Formula; Symmetry; experiment; Method; Formation energy [eV/atom]
NaPb2GaI6; R3; -; r2SCAN+rVV10; -0.75
SrRhPd2Ga4; R-3m, No. 166; -; DFT-r2SCAN; -0.64
Ca2ZnGa3Al4; P-4m2, No. 115; -; DFT-r2SCAN; -0.36
Se2Br; C2/m, No. 12; -; r2SCAN+rVV10; -0.04
Ca9In4N; I4/m; -; DFT-r2SCAN; -0.57
Rb3GaPb4; Pmmn; -; DFT-r2SCAN; -0.25
In3SbTe2; I4/mmm, No. 139; -; r2SCAN+rVV10; -0.31
TiIrO4; Pc, No. 7; -; DFT-r2SCAN; -2.07
La8Mg; I4/mmm, No. 139; -; DFT-r2SCAN; 0.00
CoRuSe4; P21/c, No. 14; -; DFT-r2SCAN; -0.41
Ca3Ac2Sb3O14; C2/m, No. 12; -; DFT-r2SCAN; -2.58
In2Pa2Se5; Cmce, No. 64; -; r2SCAN+rVV10; -1.17
MgNiRh2B; P4/mmm; -; DFT-r2SCAN; -0.40
NiGaCr4Se8; F-43m, No. 216; -; DFT-r2SCAN; -0.76
C12H22O6Zn; P-1, No. 2; -; r2SCAN+rVV10; -0.43
HfZrCo2; Fm-3m, No. 225; -; DFT-r2SCAN; -0.36
ScIrSi; Pnma, No. 62; -; DFT-r2SCAN; -1.23
K2Po5; C2/m, No. 12; -; r2SCAN+rVV10; -0.53
Rb2AgCu2Cl6; C2/m, No. 12; -; r2SCAN+rVV10; -1.28
TiMoRh6; P4/mmm; -; DFT-r2SCAN; -0.48
C12H14N2OS; P-1, No. 2; -; r2SCAN+rVV10; -0.13
LuPt2Be; Cmcm, No. 63; -; DFT-r2SCAN; -1.10
Pt3GaSi2; P21/m; -; DFT-r2SCAN; -0.64
SrCeCuSe2S; Cmcm, No. 63; -; r2SCAN+rVV10; -1.83
HoOF; R-3m; formation enthalpy -1220 kJ/mol (powder, 298 K, oxide melt drop solution calorimetry); DFT-r2SCAN; -4.28
Tl2BaTe2; R-3m, No. 166; -; r2SCAN+rVV10; -1.03
Ag4Au3In; C2/m, No. 12; -; DFT-r2SCAN; -0.07
Fr5Ce2F12; C2/m, No. 12; -; r2SCAN+U; -3.53
LiCaSnN; I4mm, No. 107; -; DFT-r2SCAN; -0.68
ScRh2Sn; Fm-3m, No. 225; -; DFT-r2SCAN; -0.92
BaLaMnSe3; Cmcm, No. 63; -; r2SCAN+rVV10; -1.85
Mg3Mo2O8(OH)2; P21/c, No. 14; -; DFT-r2SCAN; -2.32